layered lithium cobalt oxide by PBE+U (remark: the highest of several in any direction) -> zone-center LO phonon frequency 664 cm⁻¹
europium(II) tungstate in I4₁/a, tetragonal by revPBE+D3 (remark: D3 may have made this false) -> lattice constant a 5.392 Å, c 11.809 Å; vs expt.: a = 5.411, c = 11.936 Å (scheelite type)
beryllium in P6₃/mmc, hexagonal by r²SCAN0 -> B_0 125 GPa; vs expt.: bulk modulus = 114 GPa (isotropic)
Ag2PdO2 in Immm by vdW-DF3-opt2 -> E_form -0.29 eV per atom
thorium oxytelluride in P4/nmm, tetragonal by r2SCAN (remark: it relaxed far from the starting structure) -> average volume per atom 24.4 Å³/atom; vs expt.: volume = 21.27 Å³/atom (100 K, diffraction)
pyrite-type PtSb2 in Pa-3 by rVV10 -> B_0 95 GPa
karrooite (MgTi2O5) in Cmcm, on the r2SCAN structure by mTASK -> calculated energy gap 3.92 eV; vs expt.: band gap = 3.6 eV (298 K)
Bi6Cu3S10I in Pnma, on the r2SCAN structure by HSE06 -> calculated energy gap 1.38 eV